Calculated properties

Within MACE-MPA-0 (machine-learned potential), Hf5CN4 [I4/m, tetragonal] is found to have an E_form of -1.71 eV atom⁻¹.
Within DFT-PBEsol, lithium copper bromide (LiCuBr2) [Pmn2_1, orthorhombic] (keeping the LiCuCl2 lattice) (remark: without LO-TO splitting) is found to have a top zone-centre optical mode of 333 cm^-1.
Within DFT-PBEsol, ordered Cd0.6Zn0.4O [I4/mmm, tetragonal] is found to have a density of 7.736 g/cm^3, a mean distance to the closest neighbouring atom of 2.122 Å, a lattice parameter along the a axis of 3.244 Å, a c-axis length of 22.36 Å and an average distance from the Cd site to its 6 nearest neighbors of 2.317 Å.
In3TeSeS [Cm] was studied in DFT (LDA), where its hole effective mass (harmonic mean over directions) equals 0.177 m_e.
ordered Zn0.5Cd0.5O [Cm, monoclinic] ((010)-plane biaxial strain: -2%) was studied in DFT-PBE, where its lattice parameter along the a axis equals 12.30 Å, its b-axis lattice constant equals 3.525 Å, its c-axis length equals 5.923 Å, its density equals 6.139 g/cm^3, its mean distance to the closest neighbouring atom equals 2.041 Å and its shortest Zn–neighbor distance in the first coordination shell equals 1.966 Å.
gallium scandium oxide (GaScO3) [R3c, rhombohedral] (keeping the GaAlO3 lattice) was studied in DFT-PBEsol, where its calculated direct gap E_g,dir equals 5.287 eV.
1T-FeCl2 [P-3m1, trigonal] (initially octahedrally coordinated, 1T) was studied in DFT-PBEsol (remark: doubtful: it includes the strain energy of another functional's geometry), where its E_form equals -0.75 eV atom⁻¹. In the lab, FeCl2 (R-3m) shows a formation enthalpy of -342.25 kJ/mol (298 K).
Within DFT-PBEsol, Nb [Fm-3m, cubic] is found to have a volume per atom of 18.1 Å^3/atom. As measured, Nb (Im-3m) has a volume of 18.07 Å³/atom (diffraction).
LiBeAs [P4/nmm] was studied in DFT-PBE, where its shear modulus (VRH average) equals 34.11 GPa, its Hill-averaged Young's modulus equals 84.68 GPa, its c11 equals 152.1 GPa, its c12 equals 6.46 GPa and its c13 equals 21.44 GPa.
Within vdW-DF-C09, manganese cobalt silver antimonide (Mn2CoAgSb2) [R3m, rhombohedral] (-2% uniaxial deformation along [11-20]) is found to have a density of states within about 0.2 eV of the Fermi energy of 0.340 states/eV per atom, a spin polarization ratio near the Fermi energy of 74.10 % and a maximum site-projected spin moment of 4.048 Bohr magnetons.
Within DFT-r2SCAN, HfSiC2 [P3m1] is found to have a calculated direct gap E_g,dir of 1.512 eV.
Within AM05, intermetallic VW3 [Cmmm, orthorhombic] ((010)-plane biaxial strain: +1.6%) is found to have a volume per atom of 15.4 Å^3/atom.
sodium gold telluride (NaAuTe) [P6_3/mmc, hexagonal] (+0.5% uniaxial deformation along [0001]) was studied in DFT-PBE, where its lattice parameter along the a axis equals 4.699 Å, its c-axis length equals 8.730 Å, its density equals 6.913 g/cm^3, its mean distance to the closest neighbouring atom equals 2.969 Å, its shortest Au–neighbor distance in the first coordination shell equals 2.713 Å and its longest Au–neighbour distance in the first coordination sphere equals 2.713 Å. As measured, unstrained NaAuTe (P63/mmc) has a = 4.567, c = 8.483 Å (diffraction).
intermetallic NiCuSn3 [P3m1, trigonal] was studied in BLYP, where its E_form equals 0.23 eV atom⁻¹.
lanthanum yttrium lutetium oxide (LaYLu2O6) [P-3m1, trigonal] was studied in MACE-MPA-0 (machine-learned potential), where its E_form equals -3.70 eV atom⁻¹.
intermetallic Hf5GaSn3 [P6_3/mcm, hexagonal] (-0.5% uniaxial deformation along [1-100]) was studied in DFT-r2SCAN, where its density of states within about 0.4 eV of the Fermi energy equals 0.507 states/eV per atom.